First-principles data

## trigonal Ga3P2As [P3m1], in the In3P2As lattice
GGA-PBEsol results
bulk modulus B: 21 GPa

## CsRbH2 [P4/mmm]
PET-OMat-S (machine-learned potential) results
bulk modulus B: 12 GPa

## zinc-blende InSb [F-43m]
PET-MAD-S 1.6 (machine-learned potential) results
bulk modulus B: 44 GPa
experiment: bulk modulus = 46.7 GPa

## rhombohedral Sc2LuAlO6 [R3]
GGA-PBE results
bulk modulus B: 177 GPa

## cubic tantalum carbide
GGA-PBE results
bulk modulus B: 326 GPa
experiment: bulk modulus = 344 GPa (room-temperature experiment of Brown et al. 1966)

## rhombohedral In4TeSe2S [R3m]
LDA results
bulk modulus B: 34 GPa

## trigonal CdZnSSe [P3m1], in the HgZnSSe lattice
GGA-PBEsol results
bulk modulus B: 59 GPa

## CdZnO2 [Cmmm]
GGA-PBE results
bulk modulus B: 101 GPa

## tetragonal Ta3W3N4 [P4mm]
MACE-MPA-0 (machine-learned potential) results
bulk modulus B: 296 GPa

## monoclinic Al6P4SbAs [Cm]
GFN1-xTB (tight binding) results
bulk modulus B: 70 GPa

## rhombohedral Co3Pd2Ni2 [R3m]
EAM (force field) results
bulk modulus B: 160 GPa

## cubic ZrO2 [Fm-3m]
LDA results
bulk modulus B: 283 GPa
experiment: ZrO2 (cubic, Fm-3m): bulk modulus = 239 GPa (film, nanostructure, nanocrystalline, 5-10 nm grains, stabilizer-free, derived from indentation, nanoindentation)

## trigonal Ga3As2Sb [P3m1], in the In3As2Sb lattice
PET-OMAD-S (machine-learned potential) results
bulk modulus B: 19 GPa

## B4AlNSb4 [R3m]
SevenNet-0 (machine-learned potential) results
bulk modulus B: 86 GPa

## trigonal YScMn2O6 [P-3m1]
PET-OMat-S (machine-learned potential) results
bulk modulus B: 162 GPa

## monoclinic HfPtS4 [P2/m]
MACE-MPA-0+D3(BJ) (machine-learned potential) results
bulk modulus B: 50 GPa

## monoclinic BaCaBi2Sb2 [Cm]
PET-OMAD-S (machine-learned potential) results
bulk modulus B: 31 GPa

## orthorhombic Cd2GaTaP4 [Pmm2]
PET-OMat-S (machine-learned potential) results
bulk modulus B: 62 GPa

## fcc ruthenium
GGA-PBE results
bulk modulus B: 317 GPa
experiment: Ru (P63/mmc): bulk modulus = 321 GPa

## monoclinic Hf2TiNiSi4 [Pm]
MACE-MPA-0 (machine-learned potential) results
bulk modulus B: 145 GPa

## monoclinic Y6ScGaN8 [P2/m]
PET-MAD-S 1.6 (machine-learned potential) results
bulk modulus B: 158 GPa

## cubic cesium silver bismuth bromide
optB88-vdW results
bulk modulus B: 25 GPa
experiment: bulk modulus = 27.3 GPa

## tetragonal Ba2SrHf3O9 [P4/mmm]
MACE-MPA-0 (machine-learned potential) results
bulk modulus B: 161 GPa

## bcc potassium
optB88-vdW results
bulk modulus B: 7 GPa
experiment: bulk modulus = 3.1 GPa (isothermal, static compression)

## wurtzite zinc selenide
PET-MAD-S 1.6 (machine-learned potential) results
bulk modulus B: 60 GPa
experiment: ZnSe (F-43m): bulk modulus = 64.9 GPa (polycrystal, ultrasonic pulse-echo overlap)

## rhombohedral ZrGeN2 [R-3m]
MACE-MPA-0 (machine-learned potential) results
bulk modulus B: 149 GPa

## cubic Fe3RhN [Pm-3m]
PET-OMat-S (machine-learned potential) results
bulk modulus B: 137 GPa

## rhombohedral Al7PAs6 [R3]
PET-MAD-S 1.6 (machine-learned potential) results
bulk modulus B: 70 GPa

## WMoS3Te [P21/m]
rVV10 results
bulk modulus B: 51 GPa

## hexagonal gallium arsenide [P63/mmc]
GGA-PBE results
bulk modulus B: 71 GPa
experiment: GaAs (F-43m): bulk modulus = 75.5 GPa (300 K, adiabatic)

## orthorhombic InGaAlP3 [C2221]
GGA-PBEsol results
bulk modulus B: 79 GPa

## cubic ZrZn [Pm-3m]
GGA-PBEsol results
bulk modulus B: 118 GPa